DFT results

We ran r²SCAN on intermetallic SrMgPt4Sn2 (space group R-3m) and found that its lattice constant a is 4.508 Å, its lattice constant c is 27.56 Å, its density is 11.60 g/cm³, its mean distance to the nearest neighbour is 2.717 Å, its shortest distance from Sr to its first shell of neighbours is 3.304 Å and its longest distance from Sr to its first shell of neighbours is 3.799 Å. When W4BC (space group P2/c) is calculated with GGA-PBEsol, the volume is 13 Å³/atom. We ran MACE-MPA-0 (machine-learned potential) on CuBi2O6 (space group C2) and found that its formation energy is -0.8 eV/atom. We ran PET-OMat-S (machine-learned potential) on the sodium tungsten fluoride NaWF6 (space group Fm-3m) and found that its longitudinal speed of sound in a polycrystal is 3.159 km/s, its transverse speed of sound in a polycrystal is 1.616 km/s and its elastic Debye temperature is 200.9 K. When intermetallic HfMoFe (space group Imma) is calculated with GGA-PBEsol, the formation energy is -0.2 eV/atom. When HfPtMn (space group I4mm) is calculated with PET-OMat-S (machine-learned potential), the bulk modulus is 131 GPa. When Zr2Ru3PdSi2Ge (space group Amm2) is calculated with BEEF-vdW (remark: doubtful: the average over energy may be far from the value at the Fermi level itself, and can even change the other way), the density of states within about 0.2 eV of the Fermi level is 0.684 states/eV per atom. As measured, unstrained YCoGa5 (P4/mmm) has a band gap of 0 eV (a metal, no gap). We ran vdW-DF-cx on intermetallic YCoGa5 (space group P4/mmm) ((001) in-plane biaxial strain of +0.75%) and found that its computed band gap is 0.0 eV. When TiRh3 (space group Pm-3m) (+3.6% biaxial strain in the (110) plane) is calculated with LDA (remark: doubtful: the k-mesh, or the interpolation on it, may be too coarse), the density of states within about 0.2 eV of the Fermi level is 1.063 states/eV per atom. When VFeRhPt (space group Pmmm) (at 3 GPa) is calculated with LAK (remark: doubtful), the density of states within about 0.2 eV of the Fermi level is 0.500 states/eV per atom, the mean Fermi velocity is 3.933 10⁵ m/s, the spin polarisation near the Fermi level is -69.01 % and the largest spin moment on one atom is 3.310 μB. When the barium zinc oxide BaZnO2 (space group P3121) (-2.4% biaxial strain in (10-10), no Poisson relaxation) is calculated with PET-MAD-S 1.6 (machine-learned potential), the energy relative to the unstrained cell is 13.12 meV/atom and the mean in-plane stress, positive in tension is -5.483 GPa. When intermetallic TiMnIrRu (space group P42/mmc) is calculated with r²SCAN, the lattice constant a is 4.267 Å, the lattice constant c is 6.213 Å, the density is 11.63 g/cm³ and the mean distance to the nearest neighbour is 2.639 Å. When monoclinic Cu2GeS3 (space group Cc) (-1% biaxial strain in the (100) plane) is calculated with HSE, the volume is 18 Å³/atom. We ran HSE on intermetallic Y4Al5Zn (space group Amm2) (uniaxially strained by -0.5% along [100]) and found that its volume is 22 Å³/atom. We ran optB88-vdW on intermetallic BaPb3 (space group R-3m) and found that its volume is 37 Å³/atom. We ran MACE-MPA-0 (machine-learned potential) on Ba5As2OTe (space group P4/mmm) (on the lattice of Ba5Sb2OTe) and found that its shear modulus (Hill average) is 16.16 GPa, its Young's modulus (Hill average) is 39.96 GPa, its elastic constant C11 is 54.73 GPa, its elastic constant C12 is 8.90 GPa, its elastic constant C13 is 13.07 GPa and its elastic constant C33 is 48.05 GPa.